{"formula": "hexagonal Mn4Be3", "sg": "P6/mmm", "xc": "r²SCAN", "formation energy per atom [eV per atom]": -0.06}
{"formula": "tetragonal LiLuMo2O8", "sg": "I-4m2", "xc": "r2SCANh", "formation energy per atom [eV per atom]": -2.52}
{"formula": "monoclinic Rb2Ag4S3", "sg": "C2/m", "xc": "r²SCAN", "mass per unit volume [g/cc]": 5.30, "decomposition energy (negative if stable) [meV/atom]": -4, "atomization energy per atom [eV per atom]": 3.03}
{"formula": "monoclinic FeCr5S8", "sg": "C2/m", "xc": "r²SCAN", "formation energy per atom [eV per atom]": -0.96}
{"formula": "Li4NiFe3O8", "sg": "C2/m", "xc": "r²SCAN", "magnetization [T]": 0.00, "energy by which FM order is favored over the best competing order [meV per magnetic atom]": -17}
{"formula": "orthorhombic AlOI", "sg": "Pca2_1", "xc": "GGA-PBE", "net spin moment [μB/atom]": 0.00}
{"formula": "orthorhombic CuGeO3", "sg": "Pmma", "xc": "r²SCAN", "mass per unit volume [g/cc]": 5.03, "decomposition energy (negative if stable) [meV/atom]": 32, "atomization energy per atom [eV per atom]": 4.62, "experimental value": "density = 5.11 g/cm³"}
{"formula": "monoclinic K2Co(CO3)2", "sg": "C2/m", "xc": "GGA-PBEsol", "maximum on-site magnetic moment [Bohr magnetons]": 2.41, "magnetization [T]": 0.00, "energy by which FM order is favored over the best competing order [meV per magnetic atom]": -17}
{"formula": "monoclinic CsUO3Cl", "sg": "C2/m", "xc": "r²SCAN", "modulus of rigidity (G) [GPa]": 11, "Young's modulus (Y) [GPa]": 29}
{"formula": "tetragonal NaBiFe2O5", "sg": "P4/mmm", "xc": "r2SCAN+U", "formation energy per atom [eV per atom]": -1.60}
{"formula": "orthorhombic BaCu3InS4", "sg": "Ama2", "xc": "HSE", "calculated smallest direct gap [eV]": 2.03, "experimental value": "band gap = 2.02 eV (UV-vis diffuse reflectance)"}
{"formula": "K2MgBeF6", "sg": "Fm-3m", "xc": "HSE", "calculated band gap E_g [eV]": 10.10}
{"formula": "orthorhombic Co5Ga3", "sg": "Cmmm", "xc": "r²SCAN", "mean atomic volume [Å3/atom]": 11.6}
{"formula": "tetragonal Na2AuAs", "sg": "P4_1", "xc": "r²SCAN", "mean atomic volume [Å3/atom]": 23.2}
{"formula": "tetragonal Ba2MnVO6", "sg": "I4/mmm", "xc": "r2SCAN+U", "net spin moment [μB/atom]": 0.00}
{"formula": "LiLuO2", "sg": "I41/amd", "case": "pair: Li Lu", "xc": "PET-MAD, in a cluster expansion on structures that the potential relaxed and DFT didn't", "order–disorder transition temperature from an MLIP-based cluster expansion [K]": 1591, "temperature at which the structure becomes fully disordered in a cluster expansion trained on machine-learning potential energies [K]": 1619, "antisite fraction at 1000 K from an MLIP-based cluster expansion [%]": 0.1, "ordering energy from an MLIP-based cluster expansion [meV/atom]": 70}